First-principles data

Within DFT (PBEsol), an ultrathin sheet of PbPTe3 is found to have an in-plane ⟨Y2D⟩ of 16.17 N/m.
An ultrathin sheet of BiSb3S6 (+0.5% uniaxial strain in its plane, at right angles to a shortest lattice vector) was studied in DFT (PBE), where its lattice parameter a equals 3.863 Å, its unit cell dimension b equals 20.53 Å, its mean NN distance equals 2.515 Å, its thickness between the outermost atoms equals 6.059 Å, its smallest first-neighbour distance of antimony equals 2.439 Å and its longest Sb–neighbour distance in the first coordination sphere equals 2.888 Å.
Within SevenNet-0 (machine-learned potential), BVO4 (Cmmm) (remark: without LO-TO splitting) is found to have a highest-frequency Γ mode without LO–TO splitting of 938 cm⁻¹.
Within DFT-LDA, chromium molybdenum nitride (CrMoN2) (No. 25) is found to have an atomic volume of 9 Å³/atom.
Within MEAM (force field), Si5C3 (No. 6) (+1% uniaxial strain along [100]) is found to have an elastic strain energy of 0.849 meV atom⁻¹ and a σ (uniaxial, tension positive) of 2.156 GPa.
Within RPBE, Mg4TeSe3 (R3m) (-1% biaxial strain in the (0001) plane) is found to have an elastic strain energy of 1.430 meV atom⁻¹ and a mean in-plane stress σ∥ (positive = tensile) of -0.767 GPa.
Experimentally, Si (Ia-3) has a volume of 18.26 Å³/atom (diffraction). Within WC, Si (silicon) (No. 206) is found to have an atomic volume of 18 Å³/atom.
Within MACE-MPA-0 (machine-learned potential), cesium bismuth tantalum chloride (Cs4BiTaCl12) (No. 166) (remark: doubtful: it relaxed to a cell whose proportions differ from the given one's by over 8%) is found to have a softest optical mode frequency at q = 0 (negative if unstable) of -26.95 cm⁻¹.
Within PBE+SOC, GeSi2C2Sn (Imm2) (+0.75% biaxial strain in the (010) plane) is found to have a density of electronic states g(E) within roughly 0.2 eV on either side of the Fermi level of 0.258 states/eV per atom.
Bi2O2Te (bismuth oxytelluride) (No. 139) was studied in DFT (r2SCAN), where its calculated smallest valence-to-conduction band gap at the same k-point equals 1.511 eV.
BaSnTi2O6 (Amm2) was studied in DFT (PBEsol), where its theoretical density equals 5.866 g/cm³, its mean NN distance equals 1.991 Å, its lattice parameter a equals 7.799 Å, its unit cell dimension b equals 5.637 Å, its c equals 5.766 Å and its mean distance d_avg of the 12 nearest atoms from the Sn site equals 2.820 Å.
In the lab, NaBr (Fm-3m) shows a volume of 26.64 Å³/atom (diffraction). rock-salt NaBr (Fm-3m) was studied in PBE+D3(BJ), where its atomic volume equals 26 Å³/atom.
In experiments on InP (cubic, F-43m) at ambient pressure, the electron mass is 0.08 m_e. InP (indium phosphide) (No. 166) (at 12 GPa) was studied in DFT-LDA (remark: doubtful: the gap is so narrow that the bands may be inverted), where its electron effective mass equals 0.22 m₀.
Within DFT (PBEsol), Na2CoPbO4 (C2/m) is found to have a ΔHf of -1.2 eV atom⁻¹.
Within DFT (PBEsol), Mo3Si5C8 (No. 156) (-0.75% biaxial strain in the (0001) plane) is found to have a density of electronic states g(E) within roughly 0.4 eV on either side of the Fermi level of 0.401 states/eV per atom.
orthorhombic iron disulfide (-1% biaxial strain in the (001) plane) was studied in GW (G0W0@PBEsol) (remark: doubtful: the step to a band edge, which was taken from another method's bands, may not hold here), where its calculated smallest valence-to-conduction band gap at the same k-point equals 1.152 eV.